Simulation summary

an estimate of Ce³⁺'s light (r2SCAN+U ΔSCF and a learned potential's force constants) run on K2Ba3Mg2H12 [R-3m, No. 166] finished: estimated Ce³⁺ Stokes shift = 0.21 eV, estimated bandwidth of each component of the Ce³⁺ emission doublet at 300 K = 257 meV
DFT (PBEsol) run on TiReB3 (151) surface [Cmcm, No. 63] finished: surface energy per unit area = 2.85 J m-2
DD-r2SCANH with spin-orbit coupling run on SrHfO3 [Pnma] finished: calculated energy band gap = 6.85 eV; vs measured: SrHfO3 (Pnma): band gap = 6.1 eV (film, spectroscopic ellipsometry)
r2SCAN+rVV10 run on OsSbAs [Pmn21, No. 31] finished: atomic volume = 19.1 A^3/atom
r2SCAN meta-GGA run on AcAsS [Pnma, No. 62] finished: atomic volume = 26.7 A^3/atom
r2SCAN+rVV10 run on Li19Ga8C48 [P-3m1, No. 164] finished: density = 2.74 g/cm³
r2SCAN meta-GGA run on La2FePd6 [Fm-3m, No. 225], elements: metals finished: lowest antisite pair formation energy = 0.75 eV
r2SCAN meta-GGA run on beryllium silicon nitride [Pca21, No. 29] finished: vertical energy gap from the conduction band edge to the next band up = 0.78 eV, closest approach in energy of the top valence band to the next lower band around the VBM = 0.00 eV, effective hole mass m_h* along the direction of smallest mass = 1.40 m_0, largest principal effective mass of holes = 2.46 m_0, abs(E_v↑ − E_v↓) = 0.00 eV, VB1–VB2 splitting at the VBM = 0.02 eV
r2SCAN meta-GGA run on Ta4PtZn2 (221) surface [Cmmm, No. 65] finished: workfunction = 4.25 eV
r2SCAN+rVV10 run on Cd2TeSe [I-42d] finished: ionisation energy of a hydrogen-like donor = 11.8 meV, effective donor Bohr radius a_D = 59.1 Å, static dielectric constant for point-charge screening = 10.3
r2SCAN meta-GGA run on tetragonal lanthanum vanadate finished: shear modulus = 35 GPa, Young's modulus of elasticity = 95 GPa
HSE06 hybrid DFT run on In7Te8Cl5 [P1, No. 1] finished: calculated E_g (direct) = 1.21 eV, calculated E_g (with SOC) = 1.03 eV